DFT results

RhNiBaP2 (#119) | LDA | density of states within about 0.2 eV of the Fermi energy 0.843 states/eV per atom
α-SnS (Pnma) | PBEsol (remark: doubtful: it relaxed to a cell whose proportions differ from the given one's by over 8%) | lowest Γ-point phonon frequency excluding acoustic modes (imaginary reported as negative) 37.39 cm⁻¹ | average lattice thermal conductivity at 300 K 2.008 W m-1 K-1 | directionally averaged lattice thermal conductivity at 300 K without isotope scattering 2.040 W m-1 K-1; vs expt.: thermal conductivity 1.918 W/(m K) (polycrystal, 99% dense, 323 K, total conductivity from thermal diffusivity)
vulcanite CuTe (Pmmn), +4.5% biaxial strain in the (001) plane | r2SCAN+D3(BJ) (remark: doubtful) | total energy per atom referenced to zero strain 20.65 meV/atom
discandium carbide (#186) | MACE-MPA-0 (machine-learned potential) | volume 18 Å^3/atom
chalcostibite copper antimony disulfide, +1.2% uniaxial strain along [100] | r²SCAN | theoretical bandgap energy 1.0 eV; vs expt.: unstrained CuSbS2 (Pnma): band gap 1.5 eV (approximate)
RhPd3 (#221) | r2SCAN+D3(BJ)-ATM | density of states within about 0.2 eV of the Fermi energy 1.722 states/eV per atom | polarization-averaged intraband plasma energy 7.498 eV | ρ0λ averaged over transport directions 4.307 10⁻¹⁶ Ω m²
GeSc2STe3 (R3m), +1% biaxial strain in the (0001) plane | r2SCAN+rVV10 | lowest Γ-point phonon frequency excluding acoustic modes (imaginary reported as negative) 35.26 cm⁻¹
Ir2BaP2 (#139) | MS2 | volume 20 Å^3/atom; vs expt.: volume 19.58 Å³/atom (diffraction)
CoCdS2 (#115) | LAK (remark: not the ground state) | net spin moment 0.7 Bohr magnetons per atom
Cu8Ag (#139), +2.4% biaxial strain in the (001) plane, other dimensions held | EAM (force field) (remark: without LO-TO splitting) | ω_max(Γ) 233 cm⁻¹
ordered Cd0.5Hg0.25Zn0.25S (#38) | PBEsol | electron band mass 0.09 m_e
Ga2CaSiPN3 (#8) | HSE06 | theoretical bandgap energy 2.1 eV
α-Ta2C (P-3m1) | PBEsol | density of states within about 0.4 eV of the Fermi energy 0.276 states/eV per atom | Γ-point frequency of the computational cell's topmost phonon branch 692.2 cm⁻¹
rutile ruthenium dioxide | PBEsol+DMFT | long-time d-shell moment in the paramagnet (maximum over sites) 0.676 Bohr magnetons | largest instantaneous d-electron local moment 1.669 Bohr magnetons | quasiparticle mass renormalisation 1.702
CdCaCs2Br6 (#225) | PET-MAD-S 1.6 (machine-learned potential) (remark: without LO-TO splitting) | ω_max(Γ) 202 cm⁻¹
TiMoHfN3 (#164) | PET-OMAD-S (machine-learned potential) | lowest Γ-point phonon frequency excluding acoustic modes (imaginary reported as negative) 71.88 cm⁻¹
WCs2O2S2 (#15), -2.25% biaxial strain in the (001) plane | LDA | theoretical bandgap energy 2.6 eV
TaCr2 (Fd-3m), +1.5% biaxial strain in the (111) plane | PET-OMat-S (machine-learned potential) | total energy per atom referenced to zero strain 6.359 meV/atom | mean in-plane normal stress in the tension-positive convention 4.848 GPa
TaTiMo2 (Cmmm) | optB88-vdW | density of states within about 0.2 eV of the Fermi energy 1.103 states/eV per atom | mean Fermi velocity ⟨vF⟩ 4.131 10⁵ m/s
NaCl-type chromium monocarbide, +1.6% biaxial strain in the (110) plane, other dimensions held | PET-OMat-S (machine-learned potential) | lowest Γ-point phonon frequency excluding acoustic modes (imaginary reported as negative) 352.6 cm⁻¹
ordered Ga0.25Al0.75Sb0.75As0.25 (#25), +0.75% biaxial strain in the (100) plane | WC | theoretical bandgap energy 0.4 eV
Zr4AsC2S (P-6m2), on the lattice of Zr4AsN2S | r²SCAN | density of states within about 0.2 eV of the Fermi energy 0.380 states/eV per atom
ordered Mg0.5Cd0.5Se0.25Te0.75 (#42) | PBEsol | formation energy -0.7 eV/atom
MoZrN (#129), at 16 GPa | MACE-MPA-0 (machine-learned potential) | lowest Γ-point phonon frequency excluding acoustic modes (imaginary reported as negative) 140.8 cm⁻¹